First-principles data

When LiVNbO4 in P4322 is calculated with r²SCAN (remark: not the ground state), the magnetic moment per atom is 0.43 μ_B/atom.

We ran PBE+U on tetragonal MnO<sub>4</sub>TaTl in #95 and found that its magnetic moment per atom is 0.00 μ_B/atom.

When wurtzite InP in P63mc (+1.5% uniaxial strain along [0001]) is calculated with PET-OMat-S (machine-learned potential), the elastic strain energy is 2.002 meV per atom and the uniaxial stress σ (positive in tension) is 1.612 GPa.

When tetragonal CdPb<sub>3</sub>Te<sub>4</sub> in #139 is calculated with MACE-MPA-0 (machine-learned potential), the atomic volume is 33.8 Å³/atom.

We ran PET-OMat-S (machine-learned potential) on Ta2NbTiN4 in P3m1 (+1% biaxial strain in the (0001) plane) and found that its atomic volume is 10.7 Å³/atom.

We ran HSE06@PBE on beta-silicon nitride (+1.5% uniaxial strain along [0001]) and found that its calculated minimum direct energy gap is 5.742 eV. In the lab, unstrained Si3N4 (Fd-3m) shows a band gap of 4.85 eV (powder, soft X-ray emission and absorption).

When trigonal CoIr<sub>2</sub>Ru<sub>3</sub> in #164 (+0.75% uniaxial strain along [0001]) is calculated with PW91, the magnetic moment per atom is 0.23 μ_B/atom.

We ran PBE+D3(BJ) on hexagonal Se<sub>4</sub>TaW in #187 (-1% uniaxial strain along [11-20]) and found that its density of states within about 0.2 eV of the Fermi energy is 0.430 states/eV per atom, its elastic strain energy is 1.155 meV per atom and its uniaxial stress σ (positive in tension) is -1.709 GPa.

When trigonal Ge<sub>2</sub>Sc<sub>2</sub>Te<sub>5</sub> in #164 is calculated with rev-vdW-DF2, the atomic volume is 28.5 Å³/atom.

We ran PBE+D3(BJ) on cubic Al<sub>4</sub>P<sub>3</sub>Sb in #215 and found that its atomic volume is 22.2 Å³/atom.

We ran r²SCAN on tetragonal N<sub>2</sub>NbZr in #123 (+1.2% biaxial strain in the (001) plane) and found that its density of states within about 0.2 eV of the Fermi energy is 0.456 states/eV per atom and its half-trace of the in-plane stress tensor (compression negative) is 7.048 GPa.

When orthorhombic C<sub>3</sub>CrEu in #51 is calculated with PBE+U, the largest local spin magnetic moment μ<sub>spin</sub> is 6.680 μ_B.

We ran SevenNet-0 (machine-learned potential) on tetragonal AgLi<sub>2</sub>Sn<sub>2</sub> in #141 and found that its atomic volume is 21.6 Å³/atom.

We ran GW (G0W0@PBEsol) on orthorhombic bromine trifluoride (BrF<sub>3</sub>) in #36 and found that its calculated minimum direct energy gap is 5.744 eV.

When B2 NiMn in Pm-3m is calculated with GGA-PBEsol, the magnetic moment per atom is 2.15 μ_B/atom.

We ran WC on tetragonal BaLi<sub>2</sub>Se<sub>2</sub> in #139 and found that its θ<sub>D</sub> from the mean sound velocity is 277.6 K.